MgTa2O6 [P42/mnm], at 12 GPa by SevenNet-0 (machine-learned potential) -> volume 11.0 Å³/atom; vs lab value: MgTa2O6 (P42/mnm) at ambient pressure: volume 11.38 Å³/atom (diffraction)
YSc2InN4 [I-4m2] by PBEsol -> volume 12.3 Å³/atom